FeIn2SnO6 in R-3, no. 148 (AFM, alternating (0001) planes) was studied in r²SCAN (remark: doubtful: the cell isn't fully relaxed), where its density of states within about 0.4 eV of the Fermi energy equals 0.174 states/eV per atom, its max. atomic spin moment ms equals 3.657 μ_B and its energy relative to the ferromagnetically initialized state equals -102.1 meV per Fe atom.
Within HSE06, CsHI2 in I4/mcm, no. 140 (-1.5% [100] uniaxial strain, lateral dimensions fixed) is found to have a nearest-neighbor distance averaged over all atoms of 2.428 Å, a shortest I–neighbor distance in the first coordination shell of 1.907 Å and a largest I–ligand distance in the first coordination shell of 1.907 Å.
Within evGW0@r²SCAN, ZrPtS3Se in Pm, no. 6 is found to have a strong-absorption onset (α = 10 μm⁻¹) of 2.228 eV, a reflectance R at λ = 589 nm of 35.35 %, a refractive index at a wavelength of 589 nm of 3.905, an imaginary refractive index (589 nm) of 0.319, a refractive index at a wavelength of 193 nm of 2.364 and an imaginary refractive index (193 nm) of 2.030.
As2TeSeBr2 in Pm, no. 6 was studied in PET-OMat-S+D3(BJ) (machine-learned potential), where its shear modulus (VRH average) equals 10.80 GPa, its Young's modulus (Voigt–Reuss–Hill average) equals 27.89 GPa and its ν_VRH equals 0.292.
MgPd6In in P4/mmm, no. 123 was studied in PET-OMAD-S (machine-learned potential), where its ΔEf equals -0.45 eV per atom.
Within r²SCAN, AlB2-type vanadium diboride ((0001) plane strained biaxially by -1.6%) is found to have a lowest zone-center optical phonon frequency (negative if imaginary) of 493.2 cm^-1.
Se2S in P2_1, no. 4 (8 GPa) was studied in r²SCAN+D3(BJ), where its length of lattice vector a equals 3.515 Å, its b equals 7.623 Å, its unit-cell parameter c equals 4.533 Å, its mass density equals 5.194 g/cm³, its nearest-neighbor distance averaged over all atoms equals 2.307 Å and its shortest Se–neighbor distance in the first coordination shell equals 2.214 Å.
Within PBEsol, Tm3PbC in Pm-3m, no. 221 is found to have a density of states within about 0.2 eV of the Fermi energy of 4.564 states/eV per atom, a spin polarisation near the Fermi level of -94.75 % and a max. atomic spin moment ms of 1.473 μ_B.
Within TPSS, BeCuGaTe3 in Cc, no. 9 is found to have an electron effective mass of 0.26 m_e.
NpNi2 in R-3m, no. 166 (+1.5% [0001] uniaxial strain, lateral dimensions fixed) was studied in PBEsol, where its theoretical band gap Eg equals 0.00 eV.
CaCd2S3 in C2/m, no. 12 (same cell size and shape as CaMg2S3) was studied in HSE12, where its theoretical min. direct gap equals 3.197 eV, its hole effective mass (harmonic mean over directions) equals 0.432 m_e, its shear modulus (VRH average) equals 45.10 GPa, its Young's modulus (Voigt–Reuss–Hill average) equals 118.9 GPa, its ν_VRH equals 0.318 and its speed of sound (longitudinal, polycrystalline) equals 5.712 km/s.
SrGaAlS4 in P4/nbm was studied in PBEsol, where its theoretical min. direct gap equals 2.784 eV.
Within AM05, WMnFeGa in P-43m, no. 215 is found to have a ΔEf of -0.15 eV per atom.
V2Se3SH2 in Cm, no. 8 was studied in DD-RSH-CAM, where its theoretical band gap Eg equals 1.56 eV.
Within PET-OMat-S (machine-learned potential), YPd2Ge2 in P4/nmm, no. 129 is found to have a K0 of 110 GPa.
SrMg2F6 in C2/m was studied in SevenNet-0 (machine-learned potential), where its shear modulus (VRH average) equals 27.52 GPa, its Young's modulus (Voigt–Reuss–Hill average) equals 71.39 GPa, its ν_VRH equals 0.297, its speed of sound (longitudinal, polycrystalline) equals 5.500 km/s, its transverse elastic wave velocity in the polycrystal equals 2.955 km/s and its Debye temperature (elastic) equals 401.5 K.
Within LDA (VWN), TaMo2C2 in R-3m, no. 166 is found to have a density of states within about 0.2 eV of the Fermi energy of 0.486 states/eV per atom.
Cr2OSBr2 in Pmmn, no. 59 (1.5 GPa) was studied in rVV10, where its magnetic moment per atom equals 1.00 μ_B/atom.
uranium diantimonide (USb2) in Pnma, no. 62 was studied in MACE-MPA-0 (machine-learned potential), where its volume per atom equals 27.0 Å3/atom. Measurements on USb2 (P4/nmm) find a volume of 26.59 Å³/atom (diffraction).
FeCoNi3 in R3m, no. 160 (16 GPa) was studied in PBEsol, where its density of states within about 0.2 eV of the Fermi energy equals 1.029 states/eV per atom, its spin polarisation near the Fermi level equals -56.61 % and its max. atomic spin moment ms equals 2.197 μ_B.
TaWNiAl in F-43m, no. 216 was studied in rMS-RPBEl, where its theoretical band gap Eg equals 0.00 eV.
Within r²SCAN+D3(BJ), GaNbF8 in Cmmm, no. 65 (remark: doubtful: two programs disagree under rev-vdW-DF2) is found to have a theoretical band gap Eg of 3.65 eV.
Within MACE-MPA-0 (machine-learned potential), Rh2RuAl4 in R3m is found to have a K0 of 133 GPa.
TlCu3Se2 in C2/m (+1.5% biaxial strain in the (001) plane) was studied in HSE06, where its largest Se–ligand distance in the first coordination shell equals 2.805 Å and its strain perpendicular to the (001) plane equals -1.913 %.